We ran r2SCAN meta-GGA on VWRuC (P$\bar{6}$m2) and found that its average volume per atom is 12 Å3/atom.
We ran vdW-DF2 on iron (Fm$\bar{3}$m) (under 5 GPa) (remark: doubtful) and found that its average volume per atom is 11 Å3/atom. Experiment gives Fe (Fm-3m) at ambient pressure a volume of 11.58 Å³/atom (diffraction).
When TaN (P-62m) (at 8 GPa) is calculated with r2SCAN meta-GGA, the average volume per atom is 11 Å3/atom. As measured, TaN (P-62m) at ambient pressure has a volume of 11.34 Å³/atom (diffraction).
When RuPtO4 (Cmmm) (at 6 GPa) is calculated with SevenNet-0 (machine-learned potential), the average volume per atom is 11 Å3/atom.
We ran GGA-PBEsol on K2CdTe2 (Ibam) and found that its average volume per atom is 37 Å3/atom.
We ran MACE-MPA-0 (machine-learned potential) on Ba$_6$MgZnO$_8$ (R32) and found that its average volume per atom is 20 Å3/atom.
We ran r2SCAN meta-GGA on SrCaAu$_2$P$_2$ (P$\bar{3}$m1) and found that its average volume per atom is 22 Å3/atom.
We ran DFT-LDA on Ba$_2$HfS$_4$ (I4/mmm) and found that its average volume per atom is 26 Å3/atom.
When Y$_4$Au$_3$Li (P4/mmm) ((001) in-plane biaxial strain of -1.2%) is calculated with PET-OMat-S (machine-learned potential), the average volume per atom is 24 Å3/atom.
We ran r2SCAN+D3(BJ) on h-gallium(II) telluride and found that its average volume per atom is 30 Å3/atom. When GaTe (C2/m) is measured, the volume is 29.94 Å³/atom (diffraction).
When NiCu$_2$Al (I4/mmm) is calculated with SCAN+rVV10, the average volume per atom is 11 Å3/atom.
When Hf$_2$Nb$_3$V$_3$S$_{12}$ (P1) is calculated with MACE-MPA-0 (machine-learned potential), the average volume per atom is 20 Å3/atom.
When phi-AgIn$_2$ (under 0.5 GPa) is calculated with HSE06 hybrid DFT, the average volume per atom is 22 Å3/atom. Measurements on AgIn2 (I4/mcm) at ambient pressure find a volume of 22.17 Å³/atom (diffraction).
When InGa$_3$P$_2$Sb$_2$ (P$\bar{4}$m2) ((001) in-plane biaxial strain of -3%) is calculated with PET-MAD-S 1.6 (machine-learned potential), the average volume per atom is 25 Å3/atom.
We ran HSE06 hybrid DFT on rock salt scandium monoselenide ((001) in-plane biaxial strain of +2%) and found that its average volume per atom is 21 Å3/atom. Experimentally, unstrained ScSe (Fm-3m) has a volume of 20.09 Å³/atom (diffraction).
When Fe$_5$Sn (P$\bar{3}$m1) is calculated with r2SCAN meta-GGA, the average volume per atom is 13 Å3/atom.